Calculated properties

Ta₅W₂ (space group No. 166) / RPA@r2SCAN / ΔH_f -0.04 eV per atom
potassium metatantalate (space group No. 148) / DD-r2SCANH / calculated E_g (direct) 7.625 eV; vs lab value: KTaO3 (Pm-3m): smallest direct gap = 4.35 eV (single crystal, spectroscopic ellipsometry)
Ir₃Si (space group No. 140), +1.5% biaxial strain in the (001) plane / r²SCAN / density of electronic states g(E) within roughly 0.2 eV on either side of the Fermi level 0.594 states/eV per atom / strain energy 9.147 meV/atom / mean in-plane normal stress in the tension-positive convention 6.849 GPa
TiWNiAl5 (space group P2), +1.5% uniaxial strain along [010] / r²SCAN / density of electronic states g(E) within roughly 0.2 eV on either side of the Fermi level 0.576 states/eV per atom / strain energy 2.886 meV/atom / uniaxial stress (tension positive) 4.232 GPa
BaSnBi2 (space group Cmcm), +3% biaxial strain in the (100) plane, other dimensions held / LDA / density of electronic states g(E) within roughly 0.2 eV on either side of the Fermi level 0.477 states/eV per atom
B₄P₃As (space group No. 121), -3% uniaxial strain along [001], other dimensions held / GLLB-SC / calculated bandgap 1.14 eV
scandium digermanide (space group No. 63) / r²SCAN / ΔH_f -0.58 eV per atom
CaCo₂AsP (space group No. 107) / HSE / density of electronic states g(E) within roughly 0.2 eV on either side of the Fermi level 0.282 states/eV per atom / spin polarisation near the Fermi level 9.76 % / largest atomic spin magnetic moment 0.999 μ_B
Rb2PbHfSe4 (space group P2/m), on the lattice of K2PbHfSe4 / r²SCAN / bulk modulus B 49 GPa
Sr₂MgH₆ (space group No. 164) / HSE / average volume per atom 12.0 Å3/atom
Ba4PtSI2 (space group P2/m) / MACE-MPA-0 (machine-learned potential) (remark: without LO-TO splitting) / ω_max(Γ) 147 cm⁻¹
silver metasilicate (space group No. 19), -0.75% biaxial strain in the (001) plane / B3LYP / calculated bandgap 2.41 eV
Cu₃AgZn₂Si₂Se₈ (space group No. 5) / r²SCAN / conduction-band effective mass 0.12 m_e
YCu₂AlGa (space group No. 107), at 5 GPa / GGA-PBEsol / average volume per atom 16.2 Å3/atom
LuCoGe₃ (space group No. 107) / r²SCAN / ΔH_f -0.39 eV per atom
Hg₃MgSe₂Te₂ (space group No. 160) / PET-OMat-S (machine-learned potential) (remark: without LO-TO splitting) / ω_max(Γ) 236 cm⁻¹
AuCu7 (space group Fm-3m) / LDA / density of electronic states g(E) within roughly 0.2 eV on either side of the Fermi level 0.294 states/eV per atom
Ta2Zr2S6TeSe (space group Cm) / HSE / density of electronic states g(E) within roughly 0.4 eV on either side of the Fermi level 0.321 states/eV per atom
ZrNbMn4 (space group F-43m), spins up-up-down-down / GAM / magnetic moment per atom 0.00 Bohr magnetons per atom
BaAuSn (space group No. 194) / GGA-PBEsol / transverse acoustic velocity v_T in polycrystalline form 1.404 km s⁻¹ / elastic Debye temperature θ_D 149.9 K
MoZn₁₂ (space group No. 204) / PET-OMat-S (machine-learned potential) / polycrystalline longitudinal sound velocity 3.595 km s⁻¹ / transverse acoustic velocity v_T in polycrystalline form 1.170 km s⁻¹ / elastic Debye temperature θ_D 157.9 K
FrRb₂TaTe₄ (space group No. 112), P222 order with 33% unlike pairs / r²SCAN / ΔH_f -0.96 eV per atom
TaPt (space group No. 221) / GGA-PBEsol (remark: without LO-TO splitting) / ω_max(Γ) 39 cm⁻¹
Cr₂Se₂ClI (space group No. 25) / TM (remark: doubtful: it includes the strain energy of another functional's geometry) / ΔH_f -0.76 eV per atom
A7 elemental phosphorus (space group No. 166), -1% uniaxial strain along [1-100] / HSE06+D3(BJ) / density of electronic states g(E) within roughly 0.2 eV on either side of the Fermi level 0.118 states/eV per atom
anti-rutile dititanium nitride, +4.5% shear strain between [110] and [001] / LDA / calculated bandgap 0.00 eV
HfSnS₂Te₂ (space group No. 164), +1% biaxial strain in the (0001) plane / r2SCAN+D3(BJ) / average volume per atom 26.7 Å3/atom
VCu (space group No. 123), on the lattice of VRh / r²SCAN / elastic stiffness constant C44 91.84 GPa
BiSbSe₃ (space group No. 11) / PBEsol+D3(BJ) (remark: doubtful: it includes the strain energy of another functional's geometry) / ΔH_f -0.21 eV per atom
calcium fluorotitanate (space group No. 225) / OFR2 / average volume per atom 17.3 Å3/atom; vs lab value: CaTiF6 (R-3m): volume = 16.99 Å³/atom (diffraction)
Y₂OsNiGe₄ (space group No. 38) / HISS / density of electronic states g(E) within roughly 0.2 eV on either side of the Fermi level 0.366 states/eV per atom
ScCrMo₄ (space group No. 12) / PET-OMat-S (machine-learned potential) / ΔH_f 0.12 eV per atom